First-principles data

- InGaZnO4 [No. 160], -4.5% uniaxial strain parallel to [0001]: PBE0 calculated E_g (direct) 4.014 eV; vs expt.: unstrained InGaZnO4 (R-3m): band gap = 3.27 eV (powder, optical gap)
- GeSi3C6 [No. 8], (010) biaxial strain, ε_∥ = +2.4%, ε_⊥ = 0: CHGNet 0.3.0 (machine-learned potential) (remark: doubtful: it relaxed to a cell whose proportions differ from the given one's by over 8%) ΔE vs. the undeformed cell 21.06 meV per atom, average in-plane normal stress (+ tensile, − compressive) 13.97 GPa
- LuScTa2O8 [No. 3]: DFT (PBEsol) (remark: doubtful) directional harmonic mean hole mass ⟨1/m_h*⟩⁻¹ 2.946 mₑ
- W3MoSe2Te6 [No. 6]: PET-MAD-S 1.6 (machine-learned potential) (remark: doubtful: it includes the strain energy of another functional's geometry) E_form -0.25 eV per atom
- CoInNi [No. 156]: MACE-MPA-0 (machine-learned potential) E_form 0.36 eV per atom
- WS2, sheet: DFT (PBE) a-axis lattice constant 3.187 angstrom, mean nearest-neighbor separation 2.420 angstrom, vertical height h between the lowest and highest atoms 3.143 angstrom
- vacancy-ordered double perovskite Cs2PbCl6 [No. 225]: PBEsol+D3(BJ) ν_H 0.273, aggregate compressional wave velocity V_P 2.562 km s⁻¹, S-wave velocity of the polycrystalline material 1.432 km s⁻¹, elastic-constant Debye temperature T_D 154.6 K
- Nb2WMoO8 [No. 12], +2.4% equibiaxial strain in (100): RPBE net spin moment 0.08 Bohr magnetons per atom
- hübnerite (MnWO4), nonmagnetic calculation: DFT (r2SCAN) (remark: doubtful: it includes the strain energy of another functional's geometry) energy relative to the FM-initialized state 2752 meV per Mn atom
- NbTiAlC [No. 156]: PET-OMAD-S (machine-learned potential) volume 13.9 Å³ per atom
- orthorhombic PbF2, -0.5% equibiaxial strain in (010): DFT (PBEsol) directional harmonic mean hole mass ⟨1/m_h*⟩⁻¹ 1.673 mₑ, ΔE vs. the undeformed cell 0.185 meV per atom, average in-plane normal stress (+ tensile, − compressive) -0.400 GPa
- Sn2ZnO3 [P4mm]: rev-vdW-DF2 a-axis lattice constant 3.873 angstrom, lattice parameter c 14.03 angstrom, density ρ 5.537 g/cm³, mean nearest-neighbor separation 2.129 angstrom